* β-strontium carbodiimide [#166]: BLYP mean atomic volume 18 Å³/atom [expt.: volume 17.12 Å³/atom (293 K, diffraction)]
* cadmium silicon diphosphide chalcopyrite: r2SCAN+rVV10 ΔH_f -0.3 eV/atom [expt.: formation enthalpy -108.8 kJ/mol]
* orthorhombic molybdenum hemicarbide: r2SCAN0 mean atomic volume 12 Å³/atom
* Nb₂CAs MAX phase [#194]: revTPSS K_0 218 GPa [expt.: bulk modulus 224 GPa (MAX phase)]
* Pt [Fm-3m]: DFT-r2SCAN cohesive energy 5.65 eV/atom [expt.: cohesive energy 5.6 eV per atom (sublimation energy)]
* chromous fluoride [#14]: PBE+U ΔH_f -2.9 eV/atom [expt.: formation enthalpy -757 kJ/mol (298 K)]
* bismuth copper selenium oxide [#129]: r2SCANh computed minimum direct energy gap 1.23 eV
* KZn₄(BO₃)₃ [#13], on the r2SCAN structure: G0W0@r2SCAN computed band-gap energy 5.9 eV
* calcium metastannate [#62]: LAK mean atomic volume 13 Å³/atom [expt.: volume 12.42 Å³/atom (diffraction)]
* SrMgF4 [P21]: DFT (LDA) ΔH_f -4.0 eV/atom
* antifluorite dimagnesium stannide [#225]: DFT-PBEsol modulus of elasticity in shear (isotropic) 29.9 GPa, Young's modulus of a randomly oriented polycrystal 73.1 GPa, ν_iso 0.222, second-order elastic constant C11 77.7 GPa, second-order elastic constant C12 26.9 GPa, second-order elastic constant C13 26.9 GPa [expt.: shear modulus 34.2 GPa (single crystal, isotropic average of measured single-crystal elastic constants), C11 82.4 GPa, C12 20.8 GPa (sound velocities)]
* rock-salt potassium bromide: BEEF-vdW second-order elastic constant C33 32.9 GPa, second-order elastic constant C44 5.4 GPa, second-order elastic constant C66 5.4 GPa [expt.: C44 5.1 GPa (cubic, single crystal, 298 K)]